Q: What does PBEsol give for ordered Sn$_{0.5}$Ge$_{0.5}$O$_{2}$ [Cmmm, orthorhombic]?
A: The magnetic moment is 0.00 μB per atom.

Q: What does AFQMC on cohesion (against r2SCAN+rVV10) give for K2NiF4-type Sr$_{2}$ZrO$_{4}$?
A: The correction by AFQMC to the cohesive energy is -0.18 eV per atom.

Task: estimate the HSE06 result for monoclinic wolframite ScNbO$_{4}$.
Answer: calculated band gap 5.13 eV
When it is measured, the band gap is 4.8 eV (monoclinic wolframite-type, powder, UV-vis diffuse reflectance).

Task: estimate the PBEsol+DMFT at 600 K with a fixed double counting, paramagnetic result for MnAl5 [C2/m].
Answer: paramagnet's gap by DMFT 0.0 eV, mass enhancement by DMFT 3.31, electronic heat capacity coefficient γ by DMFT, per formula unit 47.1 mJ/(mol K²), instantaneous local moment by DMFT 2.662 μB and lasting local moment by DMFT 1.98 μB

Task: estimate the r2SCAN+U result for a Ba$_{4}$FeNbO$_{8}$(100) slab [Cmmm, orthorhombic].
Answer: surface energy 0.49 J/m²

Q: What does HSE06 give for PrInTe$_{2}$ [R-3m, rhombohedral]?
A: The bulk modulus in HSE06 is 28 GPa, the shear modulus in HSE06 is 19 GPa and the Young's modulus in HSE06 is 46 GPa.

Task: estimate the r²SCAN result for VMnP [Pnma, orthorhombic].
Answer: bulk modulus 180 GPa

Q: What does HSE06 give for Rb3NaRu2O8 [P-3m1]?
A: The calculated band gap is 2.61 eV.

Task: estimate the r²SCAN result for Ba$_{2}$Nb$_{2}$O$_{7}$ [Cmcm, orthorhombic].
Answer: density 5.89 g/cm³, energy above competing phases 13 meV/atom and cohesive energy 6.52 eV/atom

Q: What does r²SCAN give for Sr6N3HBr2 [P-3m1]?
A: The shear modulus is 31 GPa and the Young's modulus is 76 GPa.

Q: What does r2SCAN+rVV10 give for a CdInSbTe(010) slab [Pmn2$_{1}$, orthorhombic]?
A: The ionization energy is 4.91 eV.

Task: estimate the AFQMC on cohesion (with the RPA's size correction) result for BaSnTeO$_{6}$ [P312, trigonal].
Answer: cohesive energy by AFQMC 4.65 eV per atom and share of the cohesive energy that comes from correlation 48.2 %

Q: What does r²SCAN give for Li5GaF8 [P4332]?
A: The formation energy is -3.11 eV per atom.

Task: estimate the r²SCAN result for a ScPd$_{2}$B(10-11) slab [P6$_{2}$22, hexagonal].
Answer: work function 3.38 eV

Q: What does r²SCAN give for Fe$_{5}$Co$_{4}$ [I4/mmm, tetragonal]?
A: The magnetic moment is 2.44 μB per atom.

Q: What does PBEsol+DMFT at 600 K with J = 0.3 eV give for Ba2BiIrO6 [R-3] (j: 0.3, double counting: following, bands: pbesol, kelvin: 600)?
A: The magnetic ions' share of the states at the poorer edge of the gap by DMFT, taken as 0 if there is no gap or a wide band sets it is 0.00 %.

Task: estimate the r²SCAN result for VMn [Pm-3m, cubic].
Answer: shear modulus 81 GPa and Young's modulus 187 GPa

Q: What does r²SCAN give for SrAgTeF [P4/nmm]?
A: The formation energy is -2.15 eV per atom.

Q: What does r²SCAN give for O3-NaScO2 [R-3m]?
A: The shear modulus is 81.5 GPa and the Young's modulus is 198 GPa.

Q: What does r2SCAN+rVV10 give for Ca$_{2}$(CN$_{2}$)I$_{2}$ [C2/m, monoclinic]?
A: The formation energy is -1.38 eV per atom.

Task: estimate the r²SCAN result for the (310) surface of KMgH3 [Pm-3m].
Answer: surface energy 0.58 J/m²

Q: What does AFQMC on cohesion (with the RPA's size correction) give for TlZnF$_{3}$ [Pm-3m, cubic]?
A: The cohesive energy by AFQMC is 3.598 eV per atom and the share of the cohesive energy that comes from correlation is 34 %.

Q: What does r²SCAN give for Hf4Fe4Ge7 [I4/mmm]?
A: The largest atomic moment is 2.24 μB, the magnetisation is 0.00 T, the size of the spin polarisation at Fermi level is 0.00 % and the lead of parallel spins over the best other order is -53 meV per magnetic atom.

Q: What does r²SCAN give for Ir$_{2}$Pt$_{4}$Si$_{5}$ [P2$_{1}$/m, monoclinic]?
A: The shear modulus is 75.1 GPa and the Young's modulus is 201 GPa.

Task: estimate the the RPA on a second structure type (on r2SCAN's orbitals) result for half-Heusler ScRhTe.
Answer: relative energy of the ZrBeSi-type form by the RPA 333 meV per atom and absolute RPA energy difference from the ZrBeSi-type form 333 meV per atom

Q: What does r²SCAN give for a Na$_{2}$HfSi$_{2}$O$_{7}$(1-10) slab [P-1, triclinic]?
A: The ionization energy is 5.80 eV.

Task: estimate the HSE06 result for Sb(AsF$_{6}$)(OH)Cl$_{3}$ [Pnma, orthorhombic].
Answer: calculated least direct gap 4.48 eV

Q: What does r2SCAN+U give for Cd$_{2}$OS [I-42d, tetragonal]?
A: The density is 5.59 g/cm³ and the energy above competing phases is 72 meV/atom.

Q: What does r²SCAN give for SrGaGe [P6$_{3}$/mmc, hexagonal]?
A: The calculated band gap is 0.00 eV.

Task: estimate the r²SCAN result for the (0001) surface of ilmenite NaSbO3 [R-3].
Answer: surface energy 0.35 J/m²

Q: What does r²SCAN give for Zr$_{2}$MoIn [Fm-3m, cubic]?
A: The calculated band gap is 0.00 eV.

Q: What does r²SCAN give for Ti$_{4}$NiBi$_{2}$ [I4/mcm, tetragonal]?
A: The formation energy is -0.34 eV per atom.